First-principles data

Within r²SCAN, BaCuTh2S5 (I4/mcm) is found to have an energy of formation of -2.01 eV/atom.
Within r²SCAN+rVV10, monoclinic Cs3PbBr5 (C2/c) is found to have an energy of formation of -1.74 eV/atom.
orthorhombic LaCoAl4 (Pmma) was studied in r²SCAN, where its energy of formation equals -0.50 eV/atom.
Na5Cu3Au2O10 (P-1) was studied in r²SCAN+rVV10, where its energy of formation equals -1.07 eV/atom.
monoclinic Ta3AsSe5 (Cm) was studied in optB86b-vdW, where its energy of formation equals -0.64 eV/atom.
orthorhombic CaPt(CN)2 (Cmcm) was studied in GGA-PBEsol, where its energy of formation equals -0.34 eV/atom.
As measured, FeB (Pnma) has a formation enthalpy of -71.2 kJ/mol, or -0.369 eV/atom (powder, 298 K). tetragonal FeB (I4_1/amd) was studied in DFT-LDA, where its energy of formation equals -0.41 eV/atom.
Within GGA-PBE, rhombohedral Cu4Mn3O8 (R-3m) is found to have an energy of formation of -1.13 eV/atom.
Mg3MnO4 (R-3m) was studied in r²SCAN+U, where its energy of formation equals -2.77 eV/atom.
Within r²SCAN, SrFe2S4 (I4/m) is found to have an energy of formation of -1.07 eV/atom.
Mn4AsCl5 (P-1) was studied in r²SCAN+U+rVV10, where its energy of formation equals -1.21 eV/atom.
Within r²SCAN+rVV10, monoclinic CaTi2N2Cl4 (C2/m) is found to have an energy of formation of -2.01 eV/atom.
cubic K4BaU3O12 (Im-3m) was studied in r²SCAN, where its energy of formation equals -3.00 eV/atom.
Within r²SCAN+rVV10, orthorhombic Cs2Se5 (P2_12_12_1) (ISPIN = 1) is found to have an energy of formation of -0.71 eV/atom.
orthorhombic KCrOF2 (Pmma) was studied in GGA-PBE, where its energy of formation equals -2.37 eV/atom.
Within PBE+D3, Hg2AsI (Pmma) is found to have an energy of formation of -0.08 eV/atom.